First-principles data

PBE gives arsenic (As) in Cmmm, No. 65 a volume of 20.6 Å³ per atom. When As (R-3m) is measured, the volume is 21.52 Å³/atom (299 K, diffraction). r²SCAN predicts that cadmium telluride (CdTe) in P6$_{4}$22, No. 181 has a volume of 31.4 Å³ per atom. Experiment gives CdTe (F-43m) a volume of 34.01 Å³/atom (diffraction). r²SCAN gives WBeB in Pnma a volume of 9.5 Å³ per atom. PBE predicts that MnLa$_{2}$NaO$_{6}$ in P2$_{1}$/c, No. 14 has a volume of 12.9 Å³ per atom. HSE06 predicts that NbSr$_{5}$N$_{5}$ in Pbcm, No. 57 has a volume of 19.0 Å³ per atom. As measured, it has a volume of 19.22 Å³/atom (diffraction). r²SCAN gives SmLi$_{3}$Sb$_{2}$ in P$\bar{3}$m1, No. 164 a volume of 22.0 Å³ per atom. r²SCAN gives BaPd2GeAs in I4/mmm a volume of 21.1 Å³ per atom. PBE gives ScLiSiO$_{4}$ in Cmcm, No. 63 a volume of 10.7 Å³ per atom. Measurements on ScLiSiO4 (Pnma) find a volume of 10.70 Å³/atom (diffraction). PBE predicts that Pd$_{2}$PbO$_{4}$ in I4$_{1}$/a, No. 88 has a volume of 12.9 Å³ per atom. r²SCAN predicts that ZnBeZr in P6$_{3}$mc, No. 186 has a volume of 15.3 Å³ per atom. HSE06 predicts that ZnCu$_{2}$B$_{2}$S$_{5}$ in P1, No. 1 has a volume of 15.3 Å³ per atom. r²SCAN predicts that BaBiCuS3 in P4/nmm has a volume of 24.1 Å³ per atom. r²SCAN predicts that manganese(II) bromide (MnBr$_{2}$) in P$\bar{3}$1m, No. 162 has a volume of 25.9 Å³ per atom. r²SCAN+rVV10 predicts that RhPt$_{3}$Te$_{6}$ in R3m, No. 160 has a volume of 23.8 Å³ per atom. PBE gives orthorhombic strontium hafnate in Pnma, No. 62 a volume of 14.0 Å³ per atom. r²SCAN gives LuFeNi2B2 in Cmmm a volume of 10.6 Å³ per atom. HSE06 predicts that Lu$_{4}$B$_{2}$O$_{9}$ in P2$_{1}$/c, No. 14 has a volume of 11.4 Å³ per atom. PBE gives BaMgGa in Pnma a volume of 30.2 Å³ per atom. r²SCAN gives HfOs2 in P63/mmc a volume of 16.5 Å³ per atom. r²SCAN predicts that AuNa$_{2}$CsO$_{2}$ in Pnnm, No. 58 has a volume of 19.9 Å³ per atom. r²SCAN+D4 predicts that SbOCl$_{7}$ in Cm, No. 8 has a volume of 27.6 Å³ per atom. PBE gives WZrSi in P4/nmm, No. 129 a volume of 17.3 Å³ per atom. r²SCAN predicts that scheelite-type ScVO4 in I41/a has a volume of 10.4 Å³ per atom. As measured, ScVO4 (I41/amd) has a volume of 11.72 Å³/atom (diffraction). PBE gives BiLaSe$_{3}$ in R3m, No. 160 a volume of 33.5 Å³ per atom.